First-principles data

Experimentally, Mg (P63/mmc) has a shear modulus of 17.3 GPa (single crystal, Hill average of measured single-crystal constants), a Young's modulus of 44 GPa (hcp, 293 K), a Poisson's ratio of 0.291, a C11 of 59.3 GPa (hexagonal, single crystal, 298 K), a C12 of 26.2 GPa (hexagonal, single crystal, 293 K, ultrasonic) and a C13 of 21.4 GPa (hexagonal, single crystal, 298 K). At the MS2 level, hcp magnesium metal shows an isotropic shear modulus of 23.6 GPa, an isotropic Young's modulus of 59.1 GPa, an isotropic Poisson's ratio of 0.250, an elastic constant C11 of 76.4 GPa, an elastic constant C12 of 27.0 GPa and an elastic constant C13 of 21.9 GPa.